First-principles data

1. ZnO (P6₃mc, hexagonal): GGA-PBEsol volume 11.8 Å³/atom
2. SrSnO2 (R3m): GGA-PBE volume 19.4 Å³/atom
3. GeSi₃O₈ (C2, monoclinic), +2.4% biaxial strain in the (001) plane: GGA-PBEsol volume 15.6 Å³/atom
4. LiMnRhO₄ (Imma, orthorhombic), -1% uniaxial strain along [100]: PET-OMat-S (machine-learned potential) volume 10.6 Å³/atom
5. ScYGaN3 (Cm): DFT-LDA volume 13.5 Å³/atom
6. Sn4Hf3GeN8 (Pm), -0.5% biaxial strain in the (100) plane: PET-OMat-S (machine-learned potential) volume 16.5 Å³/atom
7. GeSi5N8 (Pm), +1.6% uniaxial strain along [100]: GGA-PBE volume 11.0 Å³/atom
8. HfMo (P-6m2, hexagonal): GGA-PBEsol volume 18.4 Å³/atom
9. Hf4Ta3 (Imm2), at 3 GPa: PET-OMat-S (machine-learned potential) volume 20.2 Å³/atom
10. In₃Cu₅O₄ (Cm, monoclinic), at 4.5 GPa: r2SCAN meta-GGA volume 15.0 Å³/atom
11. In₃AlN₂As₂ (Cmm2, orthorhombic): r2SCAN meta-GGA volume 19.7 Å³/atom
12. MoRu11 (R32): GFN1-xTB (tight binding) volume 14.5 Å³/atom
13. Zn₅Se₄Te (I-4m2, tetragonal): SevenNet-0 (machine-learned potential) volume 24.8 Å³/atom
14. CdSnO₃ (C2/m, monoclinic), +2% biaxial strain in the (001) plane: DFT-LDA volume 13.7 Å³/atom
15. ScN (P6₃/mmc, hexagonal), -0.75% biaxial strain in the (0001) plane: GGA-PBE volume 13.4 Å³/atom [experiment: unstrained ScN (Fm-3m): volume 11.46 Å³/atom (diffraction)]
16. In3GaSb4 (P3m1), +1.5% biaxial strain in the (0001) plane: PET-MAD-S 1.6 (machine-learned potential) volume 34.2 Å³/atom
17. Ni₃AgBi (P-6m2, hexagonal): DFT-LDA volume 15.2 Å³/atom
18. ilmenite-type MgSnO3 (R-3): rigid-ion Morse (force field) volume 11.5 Å³/atom
19. TiMoS4 (Pm): GFN1-xTB (tight binding) volume 17.4 Å³/atom
20. hexagonal Lu₂O₃: PET-OMat-S (machine-learned potential) volume 12.7 Å³/atom [experiment: Lu2O3 (I213): volume 14.02 Å³/atom (diffraction)]
21. Sn₂SSeTe₂ (C2/m, monoclinic): SevenNet-0 (machine-learned potential) volume 30.3 Å³/atom
22. Co₂Ni₂Cu (R3m, rhombohedral), +1.5% biaxial strain in the (0001) plane: EAM (force field) volume 11.4 Å³/atom
23. In2AlAs3 (Pm), -1.2% uniaxial strain along [100]: GGA-PBEsol volume 26.1 Å³/atom
24. MgSb2O5 (Cmcm): PW91 volume 15.0 Å³/atom
25. Ge₂As₂Te₅ (P-3m1, trigonal), -2% biaxial strain in the (0001) plane: DFT-LDA volume 25.3 Å³/atom
26. Pb₂TiSnO₆ (P4/mmm, tetragonal), at 2.5 GPa: PET-OMat-S (machine-learned potential) volume 13.1 Å³/atom
27. Ti₂MoPtSi₄ (Pm, monoclinic): GGA-PBEsol volume 14.6 Å³/atom
28. Se (C2/m), at 6 GPa: PET-OMat-S (machine-learned potential) (remark: doubtful: it relaxed to a cell whose proportions differ from the given one's by over 8%) volume 21.3 Å³/atom [experiment: Se (P21/c) at ambient pressure: volume 29.25 Å³/atom (150 K, diffraction)]
29. La₂TiFeO₆ (P4/mmm, tetragonal): GGA-PBEsol volume 11.4 Å³/atom
30. NiAuMg₂ (P4/mmm, tetragonal), +1% biaxial strain in the (110) plane: GGA-PBE volume 16.3 Å³/atom
31. zinc-blende HgSe (F-43m), +1.2% biaxial strain in the (111) plane: GGA-PBE volume 31.1 Å³/atom [experiment: unstrained HgSe (F-43m): volume 28.07 Å³/atom (diffraction)]
32. NiSe (P4₂/mmc, tetragonal): PET-OMat-S (machine-learned potential) volume 18.8 Å³/atom [experiment: NiSe (P63/mmc): volume 15.51 Å³/atom (diffraction)]